Calculated properties

zircon-type LuPO4 (I41/amd) / DFT (PBEsol) / average volume per atom: 11.5 Å³ per atom; vs observed: volume 11.45 Å³/atom (diffraction)
rock-salt CsBr (Fm-3m) / DFT (PBE) / incompressibility: 10 GPa; vs observed: CsBr (Pm-3m): bulk modulus 16.7 GPa
GaAl2PSb2 (#8) / DFT-LDA / average volume per atom: 25.1 Å³ per atom
RuAgCu2 (P4/mmm) / DFT (PBEsol) / formation energy from the elements: 0.33 eV per atom